First-principles data

Q: What does LDA give for HfWSi (P3m1)?
A: The enthalpy of formation is 0.00 eV atom⁻¹.

Task: estimate the PET-OMat-S (machine-learned potential) result for InCu2Sb (P-6m2).
Answer: enthalpy of formation 0.00 eV atom⁻¹

Q: What does PBEsol give for B2 IrAl (Pm-3m)?
A: The enthalpy of formation is -0.93 eV atom⁻¹.
In experiments on IrAl (Pm-3m), the formation enthalpy is -185 kJ/mol (give or take 0.018, by direct synthesis calorimetry).

Q: What does PBEsol give for 211 MAX phase AlNb2C?
A: The enthalpy of formation is -0.59 eV atom⁻¹.

Q: What does PBE give for tetragonal AlCoCuTi (No. 99)?
A: The enthalpy of formation is -0.35 eV atom⁻¹.

Q: What does PET-MAD-S 1.6 (machine-learned potential) give for trigonal VTaC (No. 156)?
A: The enthalpy of formation is -0.61 eV atom⁻¹.

Q: What does PET-OMat-S+D3(BJ) (machine-learned potential) give for MgZn2SeTe2 (I-4m2)?
A: The enthalpy of formation is -0.58 eV atom⁻¹.

Q: What does LDA give for thortveitite-type Sc2Si2O7?
A: The enthalpy of formation is -3.50 eV atom⁻¹.

Q: What does vdW-DF-cx give for Zr2HfCN2 (I4/mmm)?
A: The enthalpy of formation is -1.86 eV atom⁻¹.

Q: What does PBEsol give for cubic YC6 (No. 221)?
A: The enthalpy of formation is 2.00 eV atom⁻¹.

Q: What does PET-OMat-S (machine-learned potential) give for tetragonal PtIrSi2 (No. 123)?
A: The enthalpy of formation is -0.24 eV atom⁻¹.

Task: estimate the LDA result for rhombohedral AlBNAs (No. 160).
Answer: enthalpy of formation -0.73 eV atom⁻¹

Task: estimate the PET-OMat-S (machine-learned potential) result for willemite-II Si3N4.
Answer: enthalpy of formation -1.07 eV atom⁻¹
Experiment gives Si3N4 (β, P63) a formation enthalpy of -827.8 kJ/mol, or -1.226 eV/atom.

Q: What does PET-OMat-S (machine-learned potential) give for cubic NaSr (No. 221)?
A: The enthalpy of formation is 0.02 eV atom⁻¹.

Q: What does PBE+D3(BJ) give for tetragonal Sb2GaP2As (No. 119)?
A: The enthalpy of formation is 0.16 eV atom⁻¹.

Task: estimate the PBE result for cubic Au5Cd (No. 216) (remark: doubtful: it includes the strain energy of another functional's geometry).
Answer: enthalpy of formation 0.02 eV atom⁻¹

Q: What does LDA give for rhombohedral Ca2PI (No. 166)?
A: The enthalpy of formation is -1.62 eV atom⁻¹.

Q: What does PET-MAD-S 1.6 (machine-learned potential) give for tetragonal MoW7 (No. 115)?
A: The enthalpy of formation is 0.11 eV atom⁻¹.

Q: What does PBEsol give for orthorhombic GaSc2YN4 (No. 65)?
A: The enthalpy of formation is -1.48 eV atom⁻¹.

Task: estimate the PBEsol result for tetragonal NbHfC2 (No. 123) (1/1 SL).
Answer: enthalpy of formation -0.82 eV atom⁻¹

Task: estimate the LDA result for trigonal AlIn2As3 (No. 164).
Answer: enthalpy of formation -0.12 eV atom⁻¹

Q: What does PBE give for hexagonal TaSiC2 (No. 187)?
A: The enthalpy of formation is 0.32 eV atom⁻¹.

Task: estimate the PBE+D4 result for cubic LiNa3Cl4 (No. 221).
Answer: enthalpy of formation -1.93 eV atom⁻¹

Q: What does PBEsol give for tetragonal GaCaN (No. 129)?
A: The enthalpy of formation is -0.80 eV atom⁻¹.

Task: estimate the revPBE result for orthorhombic Si2P2O (No. 36) (remark: doubtful: it includes the strain energy of another functional's geometry).
Answer: enthalpy of formation -0.75 eV atom⁻¹

Task: estimate the PBEsol result for rhombohedral YKO2 (No. 166).
Answer: enthalpy of formation -2.87 eV atom⁻¹

Q: What does MACE-MPA-0 (machine-learned potential) give for trigonal AlB2N2P (No. 156)?
A: The enthalpy of formation is -0.62 eV atom⁻¹.

Q: What does PBE+D3(BJ) give for Al2NP (R3m)?
A: The enthalpy of formation is -0.69 eV atom⁻¹.

Q: What does SevenNet-l3i5 (machine-learned potential) give for cubic AlMoWNi (No. 216)?
A: The enthalpy of formation is 0.00 eV atom⁻¹.

Task: estimate the PBE result for hexagonal CdSe (No. 194).
Answer: enthalpy of formation -0.45 eV atom⁻¹
Experiment gives CdSe (P63mc) a formation enthalpy of -32.6 kcal/mol (300 K).

Task: estimate the r2SCAN result for LaMg3 (Fm-3m).
Answer: enthalpy of formation -0.15 eV atom⁻¹
In experiments on it, the formation enthalpy is -53.6 kJ/mol.

Task: estimate the PET-OMAD-S (machine-learned potential) result for tetragonal InScY2N4 (No. 99).
Answer: enthalpy of formation -1.38 eV atom⁻¹